When trigonal TaPt<sub>2</sub>S<sub>3</sub>Se<sub>3</sub> (P3m1, trigonal) (-1.6% uniaxial strain along [1-100]) is calculated with HSE06+D3(BJ), the mean atomic volume is 18.9 Å^3/atom.
When hexagonal HfPt<sub>2</sub>Ga (P6<sub>3</sub>/mmc, hexagonal) is calculated with mBEEF, the mean atomic volume is 16.4 Å^3/atom.
We ran r²SCAN+D3(BJ)-ATM on orthorhombic SrO<sub>2</sub> (strontium peroxide) (Immm, orthorhombic) and found that its mean atomic volume is 15.1 Å^3/atom. Experiment gives SrO2 (I4/mmm) a volume of 13.76 Å³/atom (diffraction).
When cubic TiCoCuGa (F-43m, cubic) (at 4 GPa) is calculated with PBEsol, the mean atomic volume is 12.2 Å^3/atom.
We ran SCAN+rVV10 on tetragonal POCl (P4/nmm, tetragonal) and found that its mean atomic volume is 14.5 Å^3/atom.
We ran r²SCAN on Y2SbSe (R-3m) and found that its mean atomic volume is 26.9 Å^3/atom.
When orthorhombic Mo<sub>2</sub>IrNi (Pmmm, orthorhombic) is calculated with BEEF-vdW, the mean atomic volume is 14.3 Å^3/atom.
When cubic Cu<sub>4</sub>ZnSn (F-43m, cubic) is calculated with PET-MAD-S 1.6 (machine-learned potential), the mean atomic volume is 13.7 Å^3/atom.
We ran AM05 on TiTaPtAl5 (Pmm2) and found that its mean atomic volume is 15.4 Å^3/atom.
We ran PET-OMAD-S (machine-learned potential) on YIn3Sc4Te4 (I4mm) and found that its mean atomic volume is 26.4 Å^3/atom.
When MgSc2Ti (Cmmm) is calculated with r²SCAN, the mean atomic volume is 22.1 Å^3/atom.
We ran PBEsol on trigonal Na<sub>3</sub>In<sub>3</sub>SeS<sub>5</sub> (P31m, trigonal) (at 2 GPa) and found that its mean atomic volume is 20.6 Å^3/atom.